First-principles data

tetragonal Ti3Ni5B2 (space group P4/mbm)
functional: DFT-r2SCAN
E_form: -0.5 eV per atom

tetragonal BaMoO3 (space group P4/mmm)
functional: r2SCAN+U
E_form: -2.6 eV per atom
lab value: BaMoO3 (Pm-3m): formation enthalpy = -1234 kJ/mol

tetragonal SrMn2Co2Ge3 (space group P4mm)
functional: DFT-r2SCAN
stabilization energy of the best altermagnetic state over the best non-altermagnetic state: -4.3 meV per magnetic atom

monoclinic ReN2 (space group P2_1/c)
functional: PBEsol, Reuss's bound at 300 K
Reuss-averaged bulk modulus at 300 K (PBEsol): 396.0 GPa

orthorhombic YV5Co3 (space group Pmma)
functional: DFT-r2SCAN
remark: the magnetic order is undecided
total magnetic moment per atom: 0.3 Bohr magnetons per atom

monoclinic CuP2 (space group P2_1/c)
functional: r2SCAN+rVV10
E_form: -0.2 eV per atom
lab value: formation enthalpy = -121 kJ/mol, or -0.418 eV/atom (298.15 K)

alpha-Se2Br2
functional: diffusion Monte Carlo on cohesion (with LDA's fixed nodes)
cohesive energy E_coh from diffusion quantum Monte Carlo: 1.96 eV per atom

triclinic Hf6O12(O2) (space group P-1)
functional: r2SCAN+rVV10
average volume per atom: 12 Å^3/atom

tetragonal Mn2IrPd2Be (space group P4/mmm)
functional: DFT-r2SCAN
total magnetic moment per atom: 0.0 Bohr magnetons per atom

monoclinic Y2Ti2Si3 (space group C2/c)
functional: DFT-r2SCAN
average volume per atom: 19 Å^3/atom

MgFeAl2 (space group Cmcm)
functional: DFT-r2SCAN
mass per unit volume: 3.45 g/cm3
cohesion energy: 3.40 eV per atom
electronic density of states at the Fermi level N(E_F): 0.434 per eV per atom

hexagonal ScMoCrMn3 (space group P6_3mc)
functional: DFT-r2SCAN
total magnetic moment per atom: 0.0 Bohr magnetons per atom

monoclinic AgSbO3 (space group C2/m)
functional: DFT-HSE06
theoretical smallest direct band-gap energy E_g,dir: 1.74 eV
lab value: AgSbO3 (Fd-3m): band gap = 2.3 eV (powder, spectroscopic ellipsometry)

Gd2S3-type Y2O3
functional: DFT-r2SCAN
bulk modulus: 156 GPa
lab value: Y2O3 (Ia-3): bulk modulus = 143 GPa

tetragonal ordered K0.5Na0.5MoO3 (space group P4/mmm), (100) slab
functional: DFT-r2SCAN
surface energy per unit area: 1.0 J m⁻²

tetragonal TiGe2O6 (space group P4_2/mnm)
functional: r2SCAN+U
average volume per atom: 10 Å^3/atom